DFT results

Pb2CaB6O12 in R-3, -0.75% biaxial strain in the (0001) plane
functional: HSE06
calculated electronic band gap: 5.59 eV

monoclinic CCl3F3Si in C2/m, No. 12
functional: BEEF-vdW
calculated electronic band gap: 6.37 eV

rhombohedral Sn5C4O in R-3m, No. 166
functional: r2SCAN+D3(BJ)
calculated electronic band gap: 0.00 eV

Si3GeC4 in Cm, Cm order with 42% unlike pairs
functional: HSE12
calculated electronic band gap: 3.26 eV

tetragonal LiAg2TaSe4 in I-4, No. 82
functional: SCAN0
calculated electronic band gap: 2.86 eV

AlGaN2 in P3m1
functional: AM05
calculated electronic band gap: 2.85 eV

anticotunnite lithia
functional: LAK
calculated electronic band gap: 7.12 eV
expt.: Li2O (Fm-3m): band gap = 8.0 eV

monoclinic In2GaAs3 in C2/m, No. 12, under biaxial strain of -2% in the (001) plane
functional: HSE06
calculated electronic band gap: 0.00 eV